Computed values

Q: What does HSE06+D3(BJ) give for tetragonal dilithium peroxide (P4₂/mmc) (with the lattice vectors of AgO)?
A: The calculated band gap is 0.00 eV.
As measured, unstrained LiO (P63/mmc) has an optical gap of 3.0 eV (powder, 295 K, UV/Vis diffuse reflectance).

Task: estimate the LDA (VWN) result for tetragonal YAlN₂ (yttrium aluminum nitride) (P4/mmm).
Answer: calculated band gap 0.33 eV

Q: What does DFT (PBE) give for orthorhombic ordered Ga₀.₅Al₀.₅As₀.₅Sb₀.₅ (Pmm2) (remark: doubtful: the gap is so narrow that the bands may be crossed or inverted)?
A: The calculated band gap is 0.12 eV.

Task: estimate the rSCAN result for NbPt2Se4Te2 (C2/m).
Answer: calculated band gap 0.00 eV